- Fe2NiPd in No. 65, using the Fe2PtPd cell parameters: DFT-r2SCAN (remark: without LO-TO splitting) highest zone-center phonon frequency 244 cm⁻¹
- Mn2P2Sr in No. 164: DFT-HSE06 (remark: doubtful: it relaxed to a cell whose proportions differ from the given one's by over 8%; without LO-TO splitting) highest zone-center phonon frequency 277 cm⁻¹
- Ga2MnSe4 in No. 82, -1.2% equibiaxial strain in (001): B3LYP (remark: without LO-TO splitting) highest zone-center phonon frequency 237 cm⁻¹ [experimental value: unstrained Ga2MnSe4 (I-4): highest zone-centre phonon = 255.3 cm⁻¹ (single crystal, 295 K, polarised Raman)]
- Se4SnSr3 in No. 65: DFT-PBEsol (remark: without LO-TO splitting) highest zone-center phonon frequency 164 cm⁻¹
- VWTaRu in F-43m: DFT (LDA) (remark: without LO-TO splitting) highest zone-center phonon frequency 225 cm⁻¹
- CdSn2Y in No. 123: PET-MAD-S 1.6 (machine-learned potential) (remark: without LO-TO splitting) highest zone-center phonon frequency 166 cm⁻¹
- MoNbW2 in No. 225: rev-vdW-DF2 (remark: without LO-TO splitting) highest zone-center phonon frequency 247 cm⁻¹
- BrNa2O6Sc in No. 148, using the Na2ScO6I cell parameters: DFT-r2SCAN (remark: without LO-TO splitting) highest zone-center phonon frequency 697 cm⁻¹
- OS3Si2 in No. 5, +1% equibiaxial strain in (010): PET-OMAD-S (machine-learned potential) (remark: without LO-TO splitting) highest zone-center phonon frequency 938 cm⁻¹
- AuMg4Tl in No. 97: DFT-PBEsol (remark: without LO-TO splitting) highest zone-center phonon frequency 250 cm⁻¹
- Cr3N in P6322: DFT-HSE06 (remark: without LO-TO splitting) highest zone-center phonon frequency 674 cm⁻¹
- As2Ir2Sr in No. 139: HISS (remark: without LO-TO splitting) highest zone-center phonon frequency 281 cm⁻¹
- AgGe2Zr in No. 129: DFT-PBEsol (remark: without LO-TO splitting) highest zone-center phonon frequency 228 cm⁻¹
- AlIn3N3P in No. 156: DFT-r2SCAN (remark: without LO-TO splitting) highest zone-center phonon frequency 706 cm⁻¹
- B2In2O4SSe in No. 8: SevenNet-0 (machine-learned potential) (remark: without LO-TO splitting) highest zone-center phonon frequency 1403 cm⁻¹
- SeSn in No. 156, +1.2% equibiaxial strain in (0001): r2SCAN+rVV10 (remark: without LO-TO splitting) highest zone-center phonon frequency 196 cm⁻¹
- GeLa2Rh3 in No. 166, -3% equibiaxial strain in (0001): PET-OMat-S (machine-learned potential) (remark: without LO-TO splitting) highest zone-center phonon frequency 250 cm⁻¹
- RbK2ScCl6 in R-3, +1.5% uniaxial strain along [11-20]: r2SCAN+D3(BJ) (remark: without LO-TO splitting) highest zone-center phonon frequency 291 cm⁻¹
- LaAuO3 in R-3c: DFT-HSE06 (remark: without LO-TO splitting) highest zone-center phonon frequency 539 cm⁻¹
- Cu7Al in Fm-3m: DFT-PBEsol (remark: without LO-TO splitting) highest zone-center phonon frequency 319 cm⁻¹
- Cu4InSc in No. 216, uniaxially strained by +0.8% along [001]: PET-OMat-S (machine-learned potential) (remark: without LO-TO splitting) highest zone-center phonon frequency 294 cm⁻¹
- In3Al2Sb3As2 in R3m: PET-OMat-S (machine-learned potential) (remark: without LO-TO splitting) highest zone-center phonon frequency 336 cm⁻¹
- beta-SiZr in No. 63, +3% equibiaxial strain in (010): DFT-PBEsol (remark: without LO-TO splitting) highest zone-center phonon frequency 359 cm⁻¹
- AgPSi in No. 160: DFT-PBEsol (remark: without LO-TO splitting) highest zone-center phonon frequency 531 cm⁻¹
- Nb2Pd in Fmmm: DFT-PBEsol (remark: without LO-TO splitting) highest zone-center phonon frequency 233 cm⁻¹
- La2YAlO6 in R-3: DFT-PBEsol (remark: without LO-TO splitting) highest zone-center phonon frequency 678 cm⁻¹
- IrRuSc2 in No. 225: DFT-PBEsol (remark: without LO-TO splitting) highest zone-center phonon frequency 280 cm⁻¹
- CsTe2Y in No. 194: PET-MAD-S 1.6 (machine-learned potential) (remark: without LO-TO splitting) highest zone-center phonon frequency 187 cm⁻¹
- As3Ba4BiO10 in No. 1: DFT-r2SCAN (remark: without LO-TO splitting) highest zone-center phonon frequency 728 cm⁻¹
- Pd5Sn in C2/m: DFT-r2SCAN (remark: without LO-TO splitting) highest zone-center phonon frequency 206 cm⁻¹
- ordered NbAs0.25P0.75 in No. 25, -3% equibiaxial strain in (001): DFT-PBEsol (remark: without LO-TO splitting) highest zone-center phonon frequency 399 cm⁻¹
- Ba2GeO4 in No. 40, using the Sr2GeO4 cell parameters: DFT-PBEsol (remark: without LO-TO splitting) highest zone-center phonon frequency 771 cm⁻¹